optB86b-vdW gives rhombohedral Sb2Te3 a volume of 32.6 Å³ per atom. In experiments on it, the volume is 31.24 Å³/atom (diffraction).
r2SCAN meta-GGA gives Al1 Cd1 S1 Sb1 (space group Pca2_1) a volume of 27.1 Å³ per atom.
r2SCAN+rVV10 predicts that Cr1 Cu2 Se4 (space group P-42m) has a volume of 22.3 Å³ per atom.
r2SCAN meta-GGA gives orthorhombic SnWO4 a volume of 13.8 Å³ per atom. As measured, it has a volume of 13.65 Å³/atom (diffraction).
r2SCAN meta-GGA gives Ge2 Pd8 Te1 (space group C2/m) a volume of 15.9 Å³ per atom.
r2SCANh predicts that As1 Ga15 Mo8 O48 (space group Fmm2) has a volume of 10.2 Å³ per atom.
r2SCAN meta-GGA predicts that La1 Pd5 (space group P6/mmm) has a volume of 18.4 Å³ per atom. As measured, it has a volume of 17.97 Å³/atom (diffraction).
r2SCAN meta-GGA gives Fe3N (space group C2221) a volume of 10.5 Å³ per atom. Experiment gives Fe3N (P6322) a volume of 10.58 Å³/atom (diffraction).
rev-vdW-DF2 gives tsumoite (BiTe) a volume of 34.9 Å³ per atom. In experiments on it, the volume is 33.94 Å³/atom (diffraction).
r2SCAN meta-GGA gives Cd1 Ti1 (space group P4/nmm) a volume of 18.8 Å³ per atom. Measurements on it find a volume of 18.88 Å³/atom (diffraction).
r2SCAN meta-GGA predicts that SrPd2Zn3 (space group Cmcm) has a volume of 19.0 Å³ per atom.
r2SCAN meta-GGA predicts that Mg1 Sr1 (space group Pm-3m) (spin-restricted) has a volume of 37.0 Å³ per atom.
r2SCAN meta-GGA predicts that Al1 Fe3 Mn4 (space group P4mm) has a volume of 13.1 Å³ per atom.
r2SCAN meta-GGA predicts that Zr3Ge (space group I-4) has a volume of 21.2 Å³ per atom.
r2SCAN meta-GGA predicts that Ag8 Al8 Ge1 Mg15 Te32 (space group I-4) has a volume of 32.4 Å³ per atom.
r2SCAN meta-GGA predicts that Co8 Nb1 Rh15 S32 (space group Cm) has a volume of 16.9 Å³ per atom.